Calculated properties

* YAc(BO3)2 (C2/c): r2SCAN atomic volume 12 A^3/atom
* Ag5ZnSn (P4/mmm): r2SCAN atomic volume 19 A^3/atom
* Mn2Fe4Ga2C (P4/mmm): r2SCAN atomic volume 12 A^3/atom
* LiPa2Br11 (Ibam): r2SCAN+rVV10 atomic volume 39 A^3/atom
* LaCo2Al2B (P4/mmm): r2SCAN atomic volume 15 A^3/atom
* CaLa2Si2 (P4/mbm): r2SCAN atomic volume 28 A^3/atom
* Ba4Mn3ScO12 (R-3m): r2SCAN+U atomic volume 13 A^3/atom
* BaYCuTe3 (P21/m): r2SCAN+rVV10 atomic volume 32 A^3/atom; vs observed: BaYCuTe3 (Cmcm): volume = 30.44 Å³/atom (diffraction)
* K2NaO(NO2) (I4cm): r2SCAN atomic volume 17 A^3/atom
* VCrAl (P3m1): r2SCAN atomic volume 14 A^3/atom
* Ba4Nd4Zn3PtO15 (P63mc): r2SCAN atomic volume 15 A^3/atom; vs observed: volume = 15.08 Å³/atom (diffraction)
* K2NbF7 (dipotassium heptafluoroniobate) (P21/c): r2SCAN atomic volume 16 A^3/atom; vs observed: volume = 15.75 Å³/atom (diffraction)